DFT results

w-BN (space group P63mc), -0.8% biaxial strain in the (10-10) plane by DFT (PBEsol) -> average volume per atom 5.8 Å3/atom [experiment: unstrained BN (F-43m): volume 5.91 Å³/atom (diffraction)]
TaC (tantalum carbide) (space group #156), at p = 2 GPa by DFT (r2SCAN) -> average volume per atom 13.8 Å3/atom [experiment: TaC (Fm-3m) at ambient pressure: volume 11.04 Å³/atom (diffraction)]
In₄P₂AsSb (space group #160) by PBEsol+D3(BJ) (remark: without LO-TO splitting) -> ω_max(Γ) 324 cm⁻¹
Sc3GaO6 (space group R3) by revTPSS -> effective mass of electrons 1.77 m0
Ti₃Pt₃GeSi₂ (space group #189), +2% (0001) biaxial strain by DFT (r2SCAN) -> cell length a 6.560 angstrom, length of lattice vector c 3.736 angstrom, mass density 10.23 g/cm3, ⟨dNN⟩ 2.529 angstrom, shortest Ge–X distance (X in the first shell) 2.590 angstrom, longest center-to-vertex distance in the Ge coordination polyhedron 2.710 angstrom
GeSnMgO₃ (space group #25), at p = 12 GPa by DFT (PBEsol) -> cell length a 3.160 angstrom, length of lattice vector b 14.13 angstrom, length of lattice vector c 3.194 angstrom, mass density 6.139 g/cm3, ⟨dNN⟩ 2.013 angstrom, ⟨dNN⟩ (Ge site, 5-fold coordination) 2.267 angstrom
Al₆NP₅ (space group #21) by DFT (PBE) -> formation energy from the elements -0.65 eV atom⁻¹
Mg2TiGeO6 (space group R3), at 5 GPa by PET-OMat-S (machine-learned potential) -> average volume per atom 10.0 Å3/atom
2H-tin disulfide by HSE06@PBE -> theoretical bandgap 2.04 eV [experiment: band gap 2.1 eV (n-type)]
Ge₃S₄Se₂ (space group #164) by DFT (PBE) (remark: doubtful: it includes the strain energy of another functional's geometry) -> formation energy from the elements -0.14 eV atom⁻¹
PbSi₅C₆ (space group #156), (0001) plane strained biaxially by -3.6%, remaining dimensions unchanged by GFN1-xTB (tight binding) -> energy difference ΔE with respect to the unstrained lattice 50.44 meV/atom, avg. in-plane stress (+ = tension) -19.95 GPa
argutite (germanium dioxide) by DFT (PBEsol) -> average volume per atom 9.5 Å3/atom [experiment: volume 9.21 Å³/atom (diffraction)]
W₂MoO₉ (space group #164) by DFT (PBE) (remark: doubtful: the gap is so narrow that the bands may be inverted) -> effective mass of electrons 0.21 m0
BaFe₂PbO₆ (space group #123), -2.4% (001) biaxial strain by DFT (PBEsol) (remark: doubtful) -> energy difference ΔE with respect to the unstrained lattice 12.22 meV/atom
LiZn (space group Pm-3m) by DFT (PBE) -> DOS near EF (about ±0.2 eV) 0.321 states/eV per atom, mean Fermi speed 10.92 10⁵ m/s, total energy with respect to the Fd3̄m structure 63.25 meV/atom
IrAl (space group #221), using the NiAl cell parameters by PET-OMat-S (machine-learned potential) (remark: without LO-TO splitting) -> ω_max(Γ) 372 cm⁻¹